First-principles data

With HSE06, we obtain for Al5NPAs3 (R3m) (at 6 GPa) a calculated smallest direct gap of 0.713 eV.
With mBJ, we obtain for β-tin(II) sulfide ((010) in-plane biaxial strain of -2%) a calculated smallest direct gap of 1.244 eV. Measurements on unstrained SnS (alpha-SnS, orthorhombic Pnma) find a smallest direct gap of 1.3 eV (single crystal, 300 K, spectroscopic ellipsometry).
Calculations on ScAlN2 (C2/m) with PBEsol yield a calculated smallest direct gap of 1.618 eV.
With CAM-B3LYP, we obtain for GaB2As3 (Imm2) (lattice fixed to that of GaB2P3) a calculated smallest direct gap of 4.150 eV.